First-principles data

VO2 (P4/nmm), bands: r2scan by r²SCAN => bandwidth of the frontier d states 2.13 eV, largest transfer integral within the frontier d-band manifold 0.217 eV, dimensionality of the network of ions linked by large transfer integrals 2, spread in frontier d-orbital energies εd 0.00 eV
TiScMnO4 (Cmc2_1) by r2SCAN+U => density ρ 4.66 g/cm^3, energy relative to competing phases 61 meV atom⁻¹
diamond cubic Si (Fd-3m) by r²SCAN => volume 20.1 A^3/atom; vs experiment: volume = 20.02 Å³/atom (298 K, diffraction)
Ca2Ge3O8 (C2/m) by HSE06 => computed min. direct gap 5.41 eV, density ρ 4.68 g/cm^3
Mo6AgSe8 Chevrel phase by r²SCAN => volume 21.0 A^3/atom
LaZrGe3 (P63/mmc) by r²SCAN => volume 22.3 A^3/atom
Ru4CrGdSi3 (P4/nmm) by r²SCAN => density ρ 8.60 g/cm^3, energy relative to competing phases 41 meV atom⁻¹, cohesion energy 5.90 eV atom⁻¹, Fermi-level density of states 0.66 per eV per atom
V2LuB6 (P6/mmm) by r²SCAN => volume 8.7 A^3/atom
ZnCuF4 (P2_1/c) by r²SCAN => formation energy -2.21 eV atom⁻¹
NaSbTeO6 (P21) by r²SCAN => net magnetization 0.00 μB/atom
Ca3SbN (Pm-3m) by HSE06 => computed min. direct gap 1.09 eV
HfBaLi2Ge2O8 (P-3) by HSE06 => computed electronic band gap 5.65 eV
sodium hydrogen difluoride (R-3m) by r²SCAN => volume 11.6 A^3/atom; vs experiment: volume = 11.98 Å³/atom (diffraction)
CdAg (R-3) by r²SCAN => net magnetization 0.00 μB/atom
Cs4Au2CNCl (R3m) by r2SCAN+rVV10 => computed electronic band gap 2.90 eV
Cs2GeClF5 (I4mm) by r2SCAN+rVV10 => density ρ 4.17 g/cm^3, energy relative to competing phases 19 meV atom⁻¹, cohesion energy 4.09 eV atom⁻¹